Computed values

Bi2Mg2Ca in P-3m1, #164 was studied in HSE06 + spin-orbit coupling, where its hole mass in the heaviest direction equals 0.43 m_e, its hole density of states mass equals 0.21 m_e and its effective density of valence states at 300 K equals 2.4e+18 per cm³. In the lab, it shows a hole mass of 0.46 m_e (single crystal, density-of-states mass from room-temperature Seebeck and Hall data).
Within HSE06 + spin-orbit coupling, SnHgCuAgS4 in I-4, #82 is found to have a hole mass in the heaviest direction of 0.93 m_e, a hole density of states mass of 1.3 m_e and an effective density of valence states at 300 K of 3.5e+19 per cm³.
Ti2NiS4 in C2/m, #12 was studied in HSE06, where its hole mass in the heaviest direction equals 1.2 m_e, its hole density of states mass equals 0.95 m_e and its effective density of valence states at 300 K equals 2.3e+19 per cm³.
IrLaO5 in P-1, #2 was studied in HSE06, where its hole mass in the heaviest direction equals 16 m_e, its hole density of states mass equals 3.9 m_e and its effective density of valence states at 300 K equals 1.9e+20 per cm³.
Within HSE06 + spin-orbit coupling, Bi2Ba4O in I4mm, #107 is found to have a hole mass in the heaviest direction of 2.2 m_e, a hole density of states mass of 0.27 m_e and an effective density of valence states at 300 K of 3.5e+18 per cm³.
famatinite Cu3SbS4 in I-42m, #121 was studied in HSE06 + spin-orbit coupling, where its hole mass in the heaviest direction equals 0.65 m_e, its hole density of states mass equals 1.3 m_e and its effective density of valence states at 300 K equals 3.7e+19 per cm³.
Bi4GdO8 in Cm, #8 was studied in HSE06, where its hole mass in the heaviest direction equals 8.2 m_e, its hole density of states mass equals 2.2 m_e and its effective density of valence states at 300 K equals 8e+19 per cm³.